Q: What does PBEsol-1/2 give for orthorhombic Cu2CsI3 [Cmcm, no. 63] (on the r2SCAN+rVV10 structure)?
A: The computed least direct gap is 3.39 eV.

Q: What does vdW-DF3-opt2 give for Sc5Pb3 [P63/mcm]?
A: The volume is 23.9 Å³/atom.
Measurements on it find a volume of 23.90 Å³/atom (diffraction).